First-principles data

| compound | symmetry | theory | result | experiment |
|---|---|---|---|---|
| Sc3MgC | C2/m | r2SCAN | saturation magnetisation μ_0M_s 0.15 T; spin polarization ratio at the Fermi level 1 % | - |
| TlTi₂Br₆ | C2/m, monoclinic | r2SCAN+U+rVV10 | saturation magnetisation μ_0M_s 0.12 T | - |
| Ca₂YMg₃ | P4/mmm, tetragonal | r2SCAN | saturation magnetisation μ_0M_s 0.022 T; spin polarization ratio at the Fermi level -5 % | - |
| Ag3TcBr2Cl6 | C2/m | r2SCAN+rVV10 | saturation magnetisation μ_0M_s 0.081 T; spin polarization ratio at the Fermi level 94 % | - |
| MnSn | P6₃/mmc, hexagonal | r2SCAN | saturation magnetisation μ_0M_s 0.91 T; spin polarization ratio at the Fermi level -4 % | - |
| Sr₄Mn₃Ge₃O₁₅ | P6₃/m, hexagonal | r2SCAN+U | saturation magnetisation μ_0M_s 0.38 T; spin polarization ratio at the Fermi level 100 % | - |
| TaCoIr | C2/m, monoclinic | r2SCAN | saturation magnetisation μ_0M_s 0.37 T; spin polarization ratio at the Fermi level 18 % | - |
| SrCu7F12 | Immm | r2SCAN+U | saturation magnetisation μ_0M_s 0.15 T; spin polarization ratio at the Fermi level -100 % | - |
| CsZnPuCl₆ | P312, trigonal | r2SCAN+U | saturation magnetisation μ_0M_s 0.19 T | - |
| Lu₂Co₁₂P₇ | P6̄, hexagonal | r2SCAN | saturation magnetisation μ_0M_s 0.30 T; spin polarization ratio at the Fermi level 26 % | saturation moment per atom 0.19 μB |
| Ni₆ZnAl | P6̄m2, hexagonal | r2SCAN | saturation magnetisation μ_0M_s 0.32 T; spin polarization ratio at the Fermi level -59 % | - |
| Nb6Cu7 | R-3m | r2SCAN | saturation magnetisation μ_0M_s 0.14 T; spin polarization ratio at the Fermi level -3 % | - |
| Sr₃Sn₂ | P4/mbm, tetragonal | r2SCAN | saturation magnetisation μ_0M_s 0.036 T; spin polarization ratio at the Fermi level 68 % | - |
| Y₄CuTe | Pnma, orthorhombic | r2SCAN | saturation magnetisation μ_0M_s 0.13 T; spin polarization ratio at the Fermi level 1 % | - |
| CaEu₂OsO₆ | P2₁/c, monoclinic | r2SCAN | saturation magnetisation μ_0M_s 0.87 T; spin polarization ratio at the Fermi level 100 % | - |
| Ni₉Pt₂Ge | P4/mmm, tetragonal | r2SCAN | saturation magnetisation μ_0M_s 0.51 T; spin polarization ratio at the Fermi level -64 % | - |
| Na3LiU2S6 | C2/m | r2SCAN | saturation magnetisation μ_0M_s 0.17 T; spin polarization ratio at the Fermi level 100 % | - |
| Rh₈In | I4/mmm, tetragonal | r2SCAN | saturation magnetisation μ_0M_s 0.31 T; spin polarization ratio at the Fermi level -5 % | - |
| Hf₃Ti₂Zn₃ | Immm, orthorhombic | r2SCAN | saturation magnetisation μ_0M_s 0.11 T; spin polarization ratio at the Fermi level 0.0 % | - |
| La₁₈Co₂₈In₃ | I4/mmm, tetragonal | r2SCAN | saturation magnetisation μ_0M_s 0.40 T; spin polarization ratio at the Fermi level -19 % | - |
| Ti₄CuInC₂ | P6̄m2, hexagonal | r2SCAN | saturation magnetisation μ_0M_s 0.078 T; spin polarization ratio at the Fermi level -8 % | - |
| Sc₄Ni₂Pd | R3̄m, rhombohedral | r2SCAN | saturation magnetisation μ_0M_s 0.019 T; spin polarization ratio at the Fermi level 1 % | - |
| MnNi6Al | P4/mmm | r2SCAN | saturation magnetisation μ_0M_s 0.85 T; spin polarization ratio at the Fermi level -22 % | MnNi6Al (alloy, Pm-3m): saturation moment per atom 0.4662 μB (vibrating sample magnetometer down to 4.2 K) |
| K4CaPu3O8 | R-3m | r2SCAN | saturation magnetisation μ_0M_s 0.60 T; spin polarization ratio at the Fermi level 100 % | - |